Calculations on Ag3SO4F [P-43m, no. 215] (at 8 GPa) with HSE06 (remark: without LO-TO splitting) yield a highest optical phonon frequency at Γ of 1125 cm⁻¹. Calculations on ScGaAl2N4 [P-42m, no. 111] (+1% biaxial strain in the (001) plane) with r2SCAN yield an E_strain of 1.524 meV per atom and a mean biaxial stress (tension positive) of 2.141 GPa. Calculations on Au2AgInSb [P3m1] with PET-OMat-S (machine-learned potential) yield an elastic stiffness coefficient c11 of 81.49 GPa, an elastic stiffness coefficient c12 of 62.68 GPa, an elastic stiffness coefficient c13 of 63.16 GPa, an elastic stiffness coefficient c33 of 76.82 GPa and an elastic stiffness coefficient c44 of 18.36 GPa. With r2SCAN+rVV10, we obtain for orthorhombic silicon diselenide [Ibam, no. 72] a calculated E_g of 2.00 eV. As measured, SiSe2 (phase not stated) has a band gap of 2.4 eV. With LDA, we obtain for LuHTeSe [Pm, no. 6] (remark: doubtful: the gap is so narrow that the bands may be inverted) a hole effective mass (harmonic mean over directions) of 0.265 m_0. With r2SCAN, we obtain for Pd6AgAu3Sn2 [Cm, no. 8] (remark: without LO-TO splitting) a highest optical phonon frequency at Γ of 187 cm⁻¹. Calculations on NbSeS4 [C2/c, no. 15] with HISS yield a calculated E_g of 0.00 eV. With HSE06, we obtain for Cu3Au2Sn [C2/m, no. 12] (remark: without LO-TO splitting) a highest optical phonon frequency at Γ of 181 cm⁻¹. Calculations on In7P6Sb [R3m, no. 160] (+4.5% shear strain between [1-100] and [11-20]) with PET-OMAD-S (machine-learned potential) (remark: without LO-TO splitting) yield a highest optical phonon frequency at Γ of 325 cm⁻¹. Calculations on Lu2PdAg [P4/mmm, no. 123] (+1.5% uniaxial strain along [110]) with LAK (remark: doubtful) yield a DOS near E_F (about ±0.2 eV) of 0.521 states/eV per atom and an average v_F of 7.152 10⁵ m/s. Calculations on Hf4RhIn [P4/mmm] with SG4 yield a volume of 19.9 A^3/atom. Calculations on CoAlSi [F-43m, no. 216] with r2SCAN+rVV10 yield a DOS near E_F (about ±0.2 eV) of 0.630 states/eV per atom, an average v_F of 5.731 10⁵ m/s, an orientationally averaged unscreened plasma frequency of 6.827 eV and a ρ_0λ averaged over transport directions of 6.939 10⁻¹⁶ Ω m². With AM05, we obtain for InMnGaF6 [P312, no. 149] (+3% biaxial strain in the (0001) plane) a calculated E_g of 2.44 eV. With r2SCAN+D3(BJ)-ATM, we obtain for Sc2N [P63mc] a volume of 15.9 A^3/atom. With PBEsol, we obtain for zinc aluminate spinel (-2.25% uniaxial strain along [110], other dimensions held) an E_strain of 5.610 meV per atom and a σ (uniaxial, tension positive) of -8.582 GPa. With HSE06+D3(BJ), we obtain for In4O4I3Br [Cm] a volume of 22.2 A^3/atom. Calculations on Si5C3 [Amm2, no. 38] (at 16 GPa) with r2SCAN yield a DOS near E_F (about ±0.2 eV) of 0.247 states/eV per atom. Calculations on KTiO3 [C2/m, no. 12] with r2SCAN (remark: without LO-TO splitting) yield a highest optical phonon frequency at Γ of 902 cm⁻¹. With r2SCAN, we obtain for Ti3VC2Si2 [P3m1, no. 156] a volume of 12.4 A^3/atom. With PBEsol, we obtain for NbV3O10 [P1] a mean nearest-neighbor distance d_NN(Nb) of 1.821 Å. Calculations on ReWSe3Te [P3m1, no. 156] with HSE06+D3(BJ) yield a volume of 19.5 A^3/atom. With PBEsol, we obtain for NaAg4Br5 [I4/mmm, no. 139] (-1.6% biaxial strain in the (001) plane) (remark: without LO-TO splitting) a highest optical phonon frequency at Γ of 200 cm⁻¹. With PBEsol, we obtain for KCd2InTe3Se [Cm, no. 8] a speed of sound (shear waves, polycrystal) of 1.340 km/s and a θ_D from elastic constants of 137.7 K. With PET-OMat-S (machine-learned potential), we obtain for SnGeSi4 [I-4m2] (-1.5% biaxial strain in the (001) plane) an E_strain of 4.229 meV per atom and a mean biaxial stress (tension positive) of -1.983 GPa. With PBEsol, we obtain for MgLaScCd [F-43m, no. 216] (+1% uniaxial strain along [100]) a calculated E_g of 0.00 eV. Calculations on In3GaP4 [Amm2] with r2SCAN yield a calculated smallest direct gap of 0.969 eV. Experiment gives In0.75Ga0.25P (P63mc) a band gap of 1.6 eV (nanostructure, 10 K, photoluminescence assigned to band-to-band emission). With PBEsol, we obtain for GaAl6As5P2 [R3m, no. 160] a volume of 22.1 A^3/atom. With LDA (VWN), we obtain for La3P2S [Immm, no. 71] a DOS near E_F (about ±0.2 eV) of 0.310 states/eV per atom. With HISS, we obtain for chalcopyrite zinc silicon nitride (-2% biaxial strain in the (110) plane) (remark: without LO-TO splitting) a highest optical phonon frequency at Γ of 959 cm⁻¹. Calculations on BeSe [P4/nmm] with rVV10 yield a lowest q = 0 optical phonon frequency ν_opt (minus sign if imaginary) of 124.9 cm⁻¹. Calculations on TaFePtPd [I-4m2, no. 119] (+2% biaxial strain in the (001) plane, other dimensions held) with PBEsol+DMFT yield a maximum long-time d-shell magnetic moment in the paramagnetic phase of 2.044 Bohr magnetons and a largest instantaneous d-shell moment m_inst of 2.443 Bohr magnetons. Calculations on MgCu2Cd [Fm-3m, no. 225] with r2SCAN yield a heat of formation of -0.03 eV/atom.